Within PBEsol, BaO4Ru (Pnma, no. 62) is found to have a maximum magnetic moment on an individual atom of 0.62 μ_B, a magnetization of 0.00 T and an energy advantage of parallel spin alignment over the best alternative arrangement of -61 meV per magnetic atom.
Zr3Co4Sn (I41/amd) was studied in r2SCAN, where its maximum magnetic moment on an individual atom equals 1.39 μ_B, its magnetization equals 0.36 T, its absolute value of the spin polarization at EF equals 96 % and its energy advantage of parallel spin alignment over the best alternative arrangement equals 99 meV per magnetic atom.
CoFeGeRu (P4/nmm, no. 129) was studied in r2SCAN, where its maximum magnetic moment on an individual atom equals 3.15 μ_B, its magnetization equals 1.18 T, its absolute value of the spin polarization at EF equals 74 % and its energy advantage of parallel spin alignment over the best alternative arrangement equals 69 meV per magnetic atom. As measured, CoFeGeRu (F-43m) has a saturation moment per atom of 1.25 μB (5 K, isothermal magnetisation).
Within r2SCAN, Cs2Np3O11 (P4mm, no. 99) is found to have a maximum magnetic moment on an individual atom of 0.98 μ_B, a magnetization of 0.00 T and an energy advantage of parallel spin alignment over the best alternative arrangement of -21 meV per magnetic atom.